Computed values

TM gives tetragonal MnCd₂ (P4/mmm) (remark: not the ground state) a magnetic moment of 1.17 μB per atom.
As measured, VMnFeAl (F-43m) has a saturation moment per atom of 0.21 μB (quaternary Heusler with Fe/Mn disorder, 3 K, isothermal magnetization). WC predicts that cubic VMnFeAl (F4̄3m) has a magnetic moment of 0.24 μB per atom.
r2SCAN+SOC predicts that L12 VPd₃ (remark: doubtful: the cells may be in different spin or electronic states, so their differences needn't come from the stated change) has a magnetic moment of 0.35 μB per atom.
HISS gives UAuP2 (I4/mmm) (remark: doubtful) a magnetic moment of 0.50 μB per atom.
BEEF-vdW gives Mn3Pd4In (I4/mmm) (remark: not the ground state; doubtful: it relaxed to a cell whose proportions differ from the given one's by over 8%) a magnetic moment of 1.66 μB per atom.
DFT-HSE06 predicts that Sr3CaNi4O8 (Pm) has a magnetic moment of 0.50 μB per atom.
DFT-r2SCAN predicts that hexagonal Co₄AgNi (P6̄m2) has a magnetic moment of 1.32 μB per atom.
WC gives orthorhombic Co₂NiPtAl₄ (Pmm2) a magnetic moment of 0.14 μB per atom.